Simulation summary

Formula & Space group & Case & Functional & Remark & Result & measured \\
\hline
Ga$_{2}$BP$_{3}$ & P3m1 & - & PET-MAD-S 1.6 (machine-learned potential) & - & mean atomic volume 17 Å^3/atom & - \\
tetragonal InGaAl2N4 & I-4, #82 & - & GGA-PBEsol & doubtful & c-axis lattice thermal conductivity at 300 K 55.38 W/m-K & - \\
rutile-type iridium oxide & - & at 4.5 GPa & GGA-PBEsol & - & phonon resistivity ρ$_{ph}$ perpendicular to c at T = 300 K 6.630 micro-ohm cm; c-axis electron-phonon resistivity at 300 K 10.82 micro-ohm cm; dimensionless electron–phonon coupling λ$_{el}$-ph 0.155; 300 K electron mean free path 16.91 nm & IrO2 (rutile, P42/mnm) at ambient pressure: resistivity = 28 μΩ cm (single crystal, in the basal plane, 300 K, resistivity), resistivity = 49 μΩ cm (single crystal, along c, 300 K, resistivity) \\
hexagonal close-packed barium & - & - & RPBE & - & mean atomic volume 58 Å^3/atom & Ba (Im-3m): volume = 63.44 Å³/atom (300 K, diffraction) \\